Simulation summary

At the evGW0 level, Na2ZrO3 (C2/m) shows a calculated band gap Eg of 7.38 eV. According to VASP (PBEsol with hybrid band edges), Ge–45% Si alloy with aluminum doping of 10^17.8 cm⁻³, grown at 600 °C under a hydrogen partial pressure of 10^−1 bar and post-annealed at 300 °C (remark: in holes, at the solubility limit) has a log10 of the doping limit in cm⁻³ of 19.19. At the r²SCAN level, KVO₅Te (Pna2₁) shows a self-trapping energy of the electron polaron of 0.93 eV, an energy of the self-trapped electron level below the conduction band edge of 1.95 eV and a depth of the self-trapped electron level on V of 1.95 eV. According to r²SCAN, C49 TiSi₂ has a net magnetic moment μ of 0.00 μ_B/atom. At the HSE06 level, Cu₂BaTe₂ (I4/mmm) shows a calculated band gap Eg of 0.77 eV. At the r²SCAN level, TbHfNi2Sb2 (P-4m2) shows a formation energy from the elements of -0.80 eV/atom. At the HSE06+D3 level, LaOI (P4/nmm) shows a calculated min. direct gap of 4.41 eV, a volumetric mass density of 6.33 g/cm3 and an E_hull (compound itself excluded from the hull) of -182 meV per atom. Measurements on it find an optical gap of 4.82 eV (powder, diffuse reflectance edge). At the LDA level, InScBa₂O₅ (Ima2) shows a net magnetic moment μ of 0.00 μ_B/atom.